At the DFT-r2SCAN level, RbGaH4 (F-43m) shows a ν of the most intense IR absorption of 1825 1/cm, an IR intensity of the strongest mode of 1835 km/mol per formula unit, a total integrated infrared absorption intensity per unit volume of 34.03 km/mol per Å³, an IR intensity ratio I_max/ΣI of 50 % and an ω_max(Γ) without LO-TO splitting of 1868 1/cm.
At the DFT-r2SCAN level, LuOBr (P4/nmm) shows a low-frequency dielectric constant of 14.7.
At the DFT-HSE06 level, wurtzite BeS (P63mc) shows a mean atomic volume of 14.3 Å3/atom.
At the DFT-PBEsol level, Mg2PdZn (Fm-3m) shows a net magnetic moment μ of 0.00 μB/atom.
According to r²SCAN+rVV10, NdNiSb (P6_3/mmc) has an E_f of -0.93 eV per atom.
According to r²SCAN+rVV10, BiBeF5 (P1) has a theoretical density of 5.74 g/cm³, an energy relative to the most stable decomposition products of 60 meV per atom and a cohesive energy of 4.53 eV per atom.
At the r²SCAN+rVV10 level, Tl2ZnGeSe4 (I-42m) shows a net magnetic moment μ of 0.00 μB/atom.
According to r²SCAN, on the structure from HSE06, LiBeP (P4/nmm) has an ion-clamped dielectric constant from the r2SCAN meta-GGA of 7.51.
At the DFT-r2SCAN level, K2PdP2 (Cmcm) shows a mean atomic volume of 26.4 Å3/atom. Experimentally, K2PdP2 (Cmcm) has a volume of 26.05 Å³/atom (diffraction).
According to DFT-HSE06, LiAlSiS4 (P222) has a theoretical Eg (direct) of 4.40 eV.
According to DFT-r2SCAN, LaFeN2 (P4/mmm) has a theoretical band gap Eg of 0.00 eV.
According to DFT-HSE06, ordered Ba0.5Sr0.5GeO3 (C2/c) has a theoretical band gap Eg of 5.06 eV.